Calculated properties

1. BaHfS₃ (space group P3m1, no. 156): GW (G0W0 from LDA) calculated smallest direct gap 2.713 eV
2. Ba₂YTaF₁₂ (space group C222, no. 21), +2% uniaxial strain along [010], other dimensions held: GLLB-SC calculated smallest direct gap 8.245 eV
3. CdCl₂ (space group R3̄m, no. 166): HSE06 calculated smallest direct gap 4.797 eV [lab value: band gap = 6.4 eV (single crystal, near-normal-incidence reflectance)]
4. Mg2TiSiO6 (space group R3), at 6 GPa: GW (G0W0 from PBE) calculated smallest direct gap 5.894 eV
5. RuSe2 (space group Pa-3): HSE06 calculated smallest direct gap 1.262 eV
6. GeHf₃O₈ (space group C2, no. 5): HSE06 calculated smallest direct gap 5.977 eV
7. Al₄Sb₃As (space group Amm2, no. 38), +0.8% biaxial strain in the (001) plane: HSE06 calculated smallest direct gap 0.934 eV
8. cubic PbTiO₃ (space group Pm3̄m, no. 221): HSE06 calculated smallest direct gap 2.716 eV
9. B₂NP (space group Pmm2, no. 25), at 0.5 GPa: mBJ calculated smallest direct gap 2.253 eV
10. Sr2ZrTiO6 (space group P4mm), on the lattice of Ba2ZrTiO6: PBE calculated smallest direct gap 2.617 eV
11. W₄Se₃Te₅ (space group P3m1, no. 156): HSE06@PBE calculated smallest direct gap 1.442 eV
12. orthorhombic Ba₂In₂O₅: HSE06 calculated smallest direct gap 2.195 eV [lab value: optical gap = 2.94 eV (at an unstated temperature, by diffuse reflectance spectroscopy, on a polycrystal)]
13. Li₄GeS₃O (space group Cmc2₁, no. 36): PBE calculated smallest direct gap 2.091 eV
14. W₂SeTe₃ (space group P3m1, no. 156): GW (G0W0 from LDA) calculated smallest direct gap 1.289 eV
15. ZrWO₅ (space group I4mm, no. 107), at 20 GPa: vdW-DF-cx calculated smallest direct gap 1.555 eV
16. W₃MoSe₈ (space group P6̄m2, no. 187), on the lattice of W3MoS8: rev-vdW-DF2 calculated smallest direct gap 1.320 eV